| Crystal | Symmetry | System | Theory | Remark | Result | observed |
|---|---|---|---|---|---|---|
| CoAgAl | P3m1 | - | DFT (PBE) | - | net magnetization 0.33 μ_B/atom | - |
| silicon carbide | Cm | - | PET-MAD-S 1.6 (machine-learned potential) | - | enthalpy of formation -0.05 eV atom⁻¹ | SiC (F-43m): formation enthalpy = -73.1 kJ/mol (give or take 0.033, at 298 K) |
| TaSnS4 | - | sheet, +1% biaxial strain in its plane | DFT (PBEsol) | - | work function Φ 5.56 eV | - |
| Ga6 La1 | P4/nbm | - | DFT (PBEsol) | - | average volume per atom 19.5 Å^3/atom | - |
| Mo1 N2 Zr1 | P-6m2 | +1% strain applied along the [1-100] axis | PET-OMAD-S (machine-learned potential) | - | average volume per atom 10.7 Å^3/atom | - |
| AgCu2Co2 | R3m | on the lattice of AgCu2Al2 | DFT (PBE) | - | DOS within ~0.2 eV of EF 1.123 states/eV per atom; spin polarization around the Fermi energy -71.89 %; largest single-site spin moment (m_max) 1.815 Bohr magnetons | - |
| Al2 As3 Ga1 In1 Sb1 | P1 | P1 ordered phase, 54% dissimilar pairs | DFT (PBEsol) | doubtful: it relaxed to a cell whose proportions differ from the given one's by over 8% | enthalpy of formation -0.27 eV atom⁻¹ | - |
| RhCoAl2 | P4/mmm | - | r2SCAN meta-GGA | - | softest optical mode frequency at q = 0 (negative if unstable) 177.2 cm⁻¹ | - |
| Hg1 I4 Mg1 | P-4m2 | - | PBE+D3(BJ) | - | softest optical mode frequency at q = 0 (negative if unstable) 15.65 cm⁻¹ | - |
| HfZrS4 | - | sheet, +3.6% uniaxial strain along a shortest lattice vector, other dimensions held | DFT-LDA | - | calculated direct gap Eg,dir 1.219 eV | - |
| Al3 Cu2 Rh1 | Fmm2 | - | DFT (PBE) | - | DOS within ~0.2 eV of EF 0.295 states/eV per atom | - |
| Al1 La2 O6 Ru1 | P4/mmm | - | DFT (PBE) | doubtful: it includes the strain energy of another functional's geometry | enthalpy of formation -2.58 eV atom⁻¹ | - |
| S1 Se7 Zr4 | - | 2D sheet, biaxial in-plane strain ε = -1.5% | HSE06@PBE | - | IP 5.98 eV | - |
| LiF | Fm-3m | - | DFT-LDA | - | calculated E_gap 9.77 eV | band gap = 13.6 eV (direct) |
| HfMoSi | P3m1 | - | DFT (PBEsol) | - | mass per unit volume 9.631 g cm⁻³; average nearest-neighbor distance 2.533 angstrom; lattice parameter a 3.291 angstrom; c lattice constant 5.560 angstrom; average nearest-neighbor distance at the 6-coordinate Si site 2.573 angstrom | - |
| Pb1 S1 Se1 Sn1 | - | 2D sheet, biaxial in-plane strain ε = +0.75% | DFT (PBE) | - | hole effective mass (harmonic mean over directions) 0.212 m_0; total energy per atom referenced to zero strain 1.141 meV/atom; average in-plane stress (tensile positive) 0.536 N/m | - |